## Mg$_{4}$GaSn$_{3}$ [P4/mmm, #123], neutral native Sn interstitial, 32-atom supercell
HISS results
remark: doubtful
density of electronic states g(E) within roughly 0.4 eV on either side of the Fermi level: 0.368 states/eV per atom

## Ta3WMo4Ru4Pt4 [Immm]
HISS results
calculated bandgap: 0.00 eV

## Hf$_{2}$Zn [I4/mmm, #139]
r2SCAN+SOC results
density of electronic states g(E) within roughly 0.2 eV on either side of the Fermi level: 0.656 states/eV per atom
Fermi velocity averaged over the Fermi surface: 4.124 10⁵ m/s

## Pr$_{2}$Pt$_{2}$In, (100) slab, ~8 Å thick
PBEsol results
net spin moment: 0.91 Bohr magnetons per atom

## Ba3W2O9 [R-3c], Se substituting for W, 1 in 4
PBEsol results
calculated widest gap in the density of states around E$_{F}$: 2.891 eV
calculated energy separation between the highest filled and lowest empty states: 2.891 eV

## Pb$_{3}$Zn$_{2}$S$_{5}$ [C2/m, #12], (010) surface, film thickness 4.1 Å
rev-vdW-DF2 results
ionisation energy: 5.52 eV

## MnCo$_{4}$ [I4/m, #87]
MEAM (force field) results
volume per atom: 11.2 A^3/atom

## NiAs-type AlAs [P63/mmc], Re substituting for Al, 1 in 36
r2SCAN results
lattice constant a: 3.768 Å
unit-cell parameter c: 5.870 Å
average distance from the dopant site to its 6 nearest neighbors: 2.575 Å
volume change per atom: -0.177 %

## Ta$_{4}$AlC$_{3}$ MAX phase, Al-site Au, x_Au = 16.7%
r2SCAN results
density of electronic states g(E) within roughly 0.4 eV on either side of the Fermi level: 0.252 states/eV per atom

## Cd$_{2}$ZnSeSTe [Cm, #8]
PBEsol results
average distance from S to its 4 nearest neighbors: 2.506 Å
average distance from Se to its 4 nearest neighbors: 2.605 Å

## Al$_{2}$O$_{3}$ [C2/c, #15], (010) surface, film thickness 5.7 Å
HSEsol results
electron affinity (EA): 3.16 eV
measured: Al2O3 (amorphous): electron affinity 3 eV

## CuHg$_{2}$GaTe$_{3}$S [Cm, #8]
PBEsol results
formation energy: -0.21 eV/atom

## Pd$_{8}$AuSn$_{2}$ [Immm, #71], neutral Pd monovacancy (next to 1 Au, 8 Pd and 3 Sn), 33-atom supercell, elemental reference states
HSE06 results
remark: doubtful: it includes the strain energy of another functional's geometry
E$_{f}$: 1.28 eV

## cubic BaF$_{2}$, (110) surface, film thickness 8.7 Å
PBEsol results
calculated lowest direct bandgap: 5.791 eV
measured: bulk BaF2 (Fm-3m): smallest direct gap 11.0 eV (far-UV reflectance)

## Sr$_{2}$ScBiO$_{6}$ [P2$_{1}$/c, #14], Sr-site Y, 1 out of 8
TASK results
calculated energy separation between the highest filled and lowest empty states: 0.000 eV

## Sc$_{2}$VInN [P4/mmm, #123], neutral N monovacancy, 30-atom supercell, elemental reference states
r2SCAN+D3(BJ) results
remark: doubtful: it includes the strain energy of another functional's geometry
E$_{f}$: 4.36 eV

## wurtzite-derived Mg$_{2}$PN$_{3}$, Mg-site Sb, 1 out of 16
r2SCAN+rVV10 results
net spin magnetic moment per cell: 1 μ_B
max. atomic spin moment m$_{s}$: 0.171 μ_B

## Sc5Sb4S [I4/mmm], (100) surface, 4.0 Å film
HSEsol results
density of electronic states g(E) within roughly 0.2 eV on either side of the Fermi level: 0.291 states/eV per atom

## Zn$_{3}$Al$_{2}$O$_{6}$ [R3m, #160], neutral Zn monovacancy (site 1 of 3), 44-atom supercell, elemental reference states
HSE06 results
remark: doubtful: it includes the strain energy of another functional's geometry
E$_{f}$: 6.56 eV

## CuBC$_{4}$N$_{4}$ [P$\bar{4}$3m, #215], N-site Al, 1 out of 16
r2SCAN+rVV10 results
ΔE$_{sub}$: 4.56 eV

## Y$_{8}$CoIn$_{3}$ [P6$_{3}$mc, #186], neutral O interstitial, 24-atom supercell, elemental reference states
HSE06 results
remark: doubtful: it includes the strain energy of another functional's geometry
E$_{f}$: -4.18 eV

## LiNbWO$_{6}$ [P$\bar{4}$2$_{1}$m, #113], (100) surface, film thickness 4.7 Å
optB88-vdW results
remark: doubtful: it includes the strain energy of another functional's geometry
surface energy γ: 0.97 J/m²

## CaAuBi [F-43m], (110) surface, 19.4 Å film
PET-OMAD-S (machine-learned potential) results
surface energy γ: 0.69 J/m²

## TaWAu [P4/nmm]
PBEsol results
formation energy: -0.05 eV/atom

## Mo$_{2}$N [Pmmn, #59], (100) surface, film thickness 5.7 Å
r2SCAN results
calculated bandgap: 0.00 eV
measured: bulk Mo2N (phase not stated): band gap 0 eV (a metal, no gap)

## Au$_{5}$CuSn$_{6}$ [P$\bar{3}$1m, #162], (11$\bar{2}$0) surface, film thickness 7.4 Å
optPBE-vdW results
work function: 4.39 eV

## Ti$_{6}$Bi$_{2}$As [P31m, #157], neutral Bi monovacancy, 27-atom supercell, elemental reference states
WC results
remark: doubtful: it includes the strain energy of another functional's geometry
E$_{f}$: 3.10 eV

## ScZrIn [I4mm, #107], (100) surface, film thickness 8.2 Å
HSE06 results
density of electronic states g(E) within roughly 0.2 eV on either side of the Fermi level: 0.724 states/eV per atom

## CeTi$_{2}$O$_{6}$ [P$\bar{3}$1m, #162]
r2SCAN results
formation energy: -3.42 eV/atom
measured: CeTi2O6 (C2/m): formation enthalpy -2949 kJ/mol (298 K, oxide melt drop solution calorimetry)

## ThZn$_{4}$ [I4/mmm, #139], (100) surface, film thickness 6.3 Å
HSE06 results
remark: doubtful: it includes the strain energy of another functional's geometry
surface energy γ: 1.44 J/m²

## V$_{4}$MnAl [P4/mmm, #123]
PBEsol results
remark: without LO-TO splitting
maximum zone-center phonon frequency (no LO-TO splitting): 347 cm⁻¹

## ScCu2InO4 [C2/m], Ni substituting for Cu (site 2 of 3), 1 in 8
AK13 results
net spin magnetic moment per cell: 0.999 μ_B
max. atomic spin moment m$_{s}$: 1.018 μ_B